DFT results

AM05 run on La₃Si₂ in P4/mbm, no. 127 finished: formation enthalpy = -0.66 eV atom⁻¹
PBE+D3 run on cubic disodium tungstate finished: formation enthalpy = -2.20 eV atom⁻¹; vs experiment: formation enthalpy -1547 kJ/mol (cubic, 298 K)
r2SCAN+rVV10 run on titanium aluminum carbide 312 MAX phase finished: formation enthalpy = -0.90 eV atom⁻¹
r2SCAN+D4 run on MnP-type platinum silicide finished: formation enthalpy = -0.70 eV atom⁻¹; vs experiment: formation enthalpy -120 kJ/mol, or -0.62 eV/atom (298.15 K)
PET-OMATPES (a learned potential that was trained on r2SCAN), at its own relaxed structure and not DFT's run on PbPd₃ in Pm3̄m, no. 221 finished: formation enthalpy = -0.30 eV atom⁻¹; vs experiment: formation enthalpy -118 kJ/mol, or -0.307 eV per atom (give or take 0.032, by direct synthesis calorimetry)
optB86b-vdW run on InBa₃S₄Cl in I4/mcm, no. 140 finished: formation enthalpy = -1.95 eV atom⁻¹
r2SCAN0 run on Sc₅Ge₃ in P6₃/mcm, no. 193 finished: formation enthalpy = -0.94 eV atom⁻¹
revPBE+D3 run on Au₂Ho in I4/mmm, no. 139 finished: formation enthalpy = -0.86 eV atom⁻¹
r2SCAN+D3 run on chalcopyrite silver gallium diselenide finished: formation enthalpy = -0.52 eV atom⁻¹; vs experiment: formation enthalpy -239.4 kJ/mol (298 K, EMF)
PBE0 run on SnTl₂S₃ in C2/m, no. 12 finished: formation enthalpy = -0.46 eV atom⁻¹
rev-vdW-DF2 run on eitelite Na₂MgC₂O₆ finished: formation enthalpy = -2.00 eV atom⁻¹
r2SCAN+rVV10 run on InLa₄SbS₉ in P4₁2₁2, no. 92 finished: formation enthalpy = -1.90 eV atom⁻¹
HSE06 hybrid DFT run on Heusler Ru2MnGa in Fm-3m finished: formation enthalpy = -0.32 eV atom⁻¹
BLYP run on tetragonal Heusler SnFeRh₂ finished: formation enthalpy = -0.17 eV atom⁻¹
HSE06 hybrid DFT run on B2 MgY in Pm3̄m, no. 221 finished: formation enthalpy = -0.12 eV atom⁻¹; vs experiment: formation enthalpy -25.2 kJ/mol, or -0.1306 eV/atom (powder)
BLYP run on scheelite-type lead(II) tungstate in I4₁/a, no. 88 finished: formation enthalpy = -2.10 eV atom⁻¹; vs experiment: formation enthalpy -1121.3 kJ/mol (tetragonal, 298 K)
revPBE run on lithium azide in C2/m, no. 12 finished: formation enthalpy = 0.01 eV atom⁻¹; vs experiment: formation enthalpy 2.6 kcal/mol (298 K)
revPBE+D3 run on ferrous bromide in P3̄m1, no. 164 (remark: D3 may have made this false) finished: formation enthalpy = -0.52 eV atom⁻¹; vs experiment: formation enthalpy -251 kJ/mol (298 K)
revPBE run on pyrite-type manganese ditelluride in Pa3̄, no. 205 finished: formation enthalpy = -0.15 eV atom⁻¹; vs experiment: formation enthalpy -123.4 kJ/mol (cubic, 298 K)
HSE06 hybrid DFT run on aragonite-type lead carbonate finished: formation enthalpy = -1.41 eV atom⁻¹; vs experiment: formation enthalpy -699.1 kJ/mol (orthorhombic, 298 K)
HSE06, corrected for spin-orbit coupling run on LiYbW2O8 in P2/c finished: formation enthalpy = -2.49 eV atom⁻¹
rVV10 run on AlTi₂C MAX phase in P6₃/mmc, no. 194 finished: formation enthalpy = -0.66 eV atom⁻¹
rev-vdW-DF2 run on demicheleite-(I) (BiSI) in Pnma finished: formation enthalpy = -0.45 eV atom⁻¹; vs experiment: formation enthalpy -121.2 kJ/mol (powder, 298 K, EMF with an ionic-liquid electrolyte)
BLYP run on CaAl2Si2O7(OH)2·H2O in Cmcm finished: formation enthalpy = -2.41 eV atom⁻¹; vs experiment: formation enthalpy -4846.4 kJ/mol for CaAl2Si2O7(OH)2(H2O), or -2.6437 eV/atom (lawsonite, 298.15 K)
r2SCAN+D3 run on yttrium(III) chloride in C2/m, no. 12 finished: formation enthalpy = -2.68 eV atom⁻¹; vs experiment: formation enthalpy -1000 kJ/mol (single crystal, 298 K)
GGA-PBE run on LiBaB9O15 in R-3c finished: formation enthalpy = -2.53 eV atom⁻¹
rVV10 run on chromium tetraphosphide in C2/c, no. 15 finished: formation enthalpy = -0.24 eV atom⁻¹
r2SCAN+D4 run on dirhenium heptoxide in P2₁2₁2₁, no. 19 finished: formation enthalpy = -1.66 eV atom⁻¹; vs experiment: formation enthalpy -1240.1 kJ/mol (298 K)
vdW-DF3-opt2 run on KBO2 in R-3c finished: formation enthalpy = -2.44 eV atom⁻¹; vs experiment: formation enthalpy -981.6 kJ/mol (298.15 K)
AM05 run on Mn₃B₄ in Immm, no. 71 finished: formation enthalpy = -0.47 eV atom⁻¹; vs experiment: formation enthalpy -236.4 kJ/mol (orthorhombic, 298 K)
optB88-vdW run on orthorhombic zinc silicon nitride in Pna2₁, no. 33 finished: formation enthalpy = -0.91 eV atom⁻¹
revTPSS run on C15 Ir₂Sc in Fd3̄m, no. 227 finished: formation enthalpy = -0.69 eV atom⁻¹; vs experiment: formation enthalpy -199 kJ/mol (by direct synthesis calorimetry)